crystal; space group; expt.; method; volume [Å³/atom]
strontium bismuth telluride Sr5Bi2Te2; Cmce; -; r2SCAN+rVV10; 36.6
MgBe3Po2Te2; Pmm2; -; r2SCAN+rVV10; 26.2
Li3Mg2Al7Sb4Te8; P1; -; r2SCAN+rVV10; 30.1
lutetium copper hafnium sulfide LuCuHfS4; P4122; -; r2SCAN; 20.9
nickel gold nitride Ni3AuN; Cmcm; -; r2SCAN; 11.5
Fe2W2MoO12; P-1; -; r2SCAN+U; 17.2
lithium rhodium oxide LiRh3O6; C2/m; -; SCAN; 11.3
actinium palladium silicide AcPd5Si; P4/mmm; -; r2SCAN; 17.8
intermetallic NiPt2Cu; P4/mmm; -; r2SCAN; 13.3
P15S2; Pc; -; r2SCAN+rVV10; 21.2
LiAlNb2TeSe3Cl3; R3; -; optB86b-vdW; 25.4
boron nitride; R3m; BN (F-43m): volume = 5.91 Å³/atom (diffraction); r2SCAN; 5.9
CoPd2; P-3m1; -; r2SCAN; 13.9
ordered CuAl5Te0.2S7.8; P1; -; r2SCAN+rVV10; 20.4
praseodymium iron boride PrFeB4; I4/mmm; -; r2SCAN; 10.9
KNaBaO2; P-3m1; -; r2SCAN+rVV10; 18.8
La11Se8S8; C2; -; r2SCAN; 26.6
BiCu23GaAs7S32; P-42m; -; r2SCANh; 18.6
Cd4SiTe6; Cc; -; r2SCAN+rVV10; 32.3
gallium nitride Ga2N; R3m; -; r2SCAN; 13.6
Hf4SbO6(AsO4)3; Cm; -; r2SCAN; 14.4
Sr3LaSbTe3; P4/mmm; -; r2SCAN+rVV10; 36.3
Ag16InB15O32; P1; -; r2SCANh; 13.9
barium molybdenum oxide Ba3MoO6; P1; -; r2SCAN; 16.2